Computed values

Nb$_4$WSi$_5$ (R$\bar{3}$m, #166)
functional: PBEsol
volume: 16.3 A^3/atom

CdHgSTe (P4/mmm, #123), at a pressure of 3 GPa
functional: PBE
volume: 24.1 A^3/atom

HfZr$_2$TiS$_8$ (I$\bar{4}$2m, #121)
functional: PBEsol
volume: 19.7 A^3/atom

TiSiC$_2$ (P6$_3$mc, #186), at a pressure of 8 GPa
functional: LDA
volume: 10.9 A^3/atom

Mg$_2$Zn$_2$SeTe$_3$ (Pm, #6), (001) biaxial strain, ε = +2%
functional: MACE-MPA-0 (machine-learned potential)
volume: 31.4 A^3/atom

LaScO$_3$ (P3m1, #156), at a pressure of 4.5 GPa
functional: SCAN
volume: 13.4 A^3/atom
observed: LaScO3 (Pnma) at ambient pressure: volume = 13.31 Å³/atom (diffraction)

SnGeSi$_2$O$_8$ (Pm, #6), (100) biaxial strain, ε = -1.5%
functional: rigid-ion Morse (force field)
volume: 9.3 A^3/atom

erniggliite (Tl$_2$As$_2$SnS$_6$), (0001) biaxial strain, ε = +2.4%
functional: PET-OMAD-S (machine-learned potential)
volume: 25.7 A^3/atom
observed: unstrained Tl2As2SnS6 (P-3): volume = 25.17 Å³/atom (diffraction)

HCdOCl (P63mc)
functional: MACE-MPA-0 (machine-learned potential)
volume: 16.1 A^3/atom
observed: volume = 14.87 Å³/atom (diffraction)

ZnGeN$_2$ (R3m, #160)
functional: PBEsol+D3(BJ)
volume: 11.4 A^3/atom
observed: ZnGeN2 (Pna21): volume = 11.40 Å³/atom (diffraction)

LaIr$_3$ (R$\bar{3}$m, #166), at a pressure of 8 GPa
functional: r2SCAN
volume: 17.9 A^3/atom

PtFe (C2/m, #12)
functional: PBEsol
volume: 13.4 A^3/atom
observed: PtFe (P4/mmm): volume = 13.80 Å³/atom (diffraction)

SnO (Cmce, #64), optimized starting from the Cmc2_1 phase
functional: PBE+D3(BJ)
volume: 17.6 A^3/atom
observed: SnO (P4/nmm): volume = 17.48 Å³/atom (diffraction)

MnRhNiSn (F-43m)
functional: r2SCAN
volume: 14.7 A^3/atom

LaYAl$_2$O$_6$ (R32, #155), (0001) biaxial strain, ε = -0.5%
functional: SevenNet-0 (machine-learned potential)
volume: 10.7 A^3/atom

ordered MgS0.25Se0.25Te0.5 (Pm), under an applied pressure of 1.5 GPa
functional: PET-OMAD-S (machine-learned potential)
volume: 27.4 A^3/atom

TaO$_2$F (P4/mmm, #123)
functional: rSCAN
volume: 15.1 A^3/atom

Si$_3$Ge$_5$ (P$\bar{4}$3m, #215)
functional: LDA
volume: 20.9 A^3/atom

B2 MgAg
functional: AM05
volume: 17.9 A^3/atom
observed: volume = 18.16 Å³/atom (diffraction)

Na$_4$NiPdAs$_4$ (C2/m, #12)
functional: PBEsol
volume: 21.3 A^3/atom

Ga$_3$Al$_3$N$_5$P (Cm, #8)
functional: PBEsol
volume: 12.3 A^3/atom

ScBAs$_2$ (P3m1, #156)
functional: LDA
volume: 17.3 A^3/atom

bcc Nb
functional: PBE
volume: 18.2 A^3/atom
observed: volume = 18.07 Å³/atom (diffraction)

Y$_5$Sb$_3$ (P6$_3$/mcm, #193)
functional: PBEsol
volume: 26.5 A^3/atom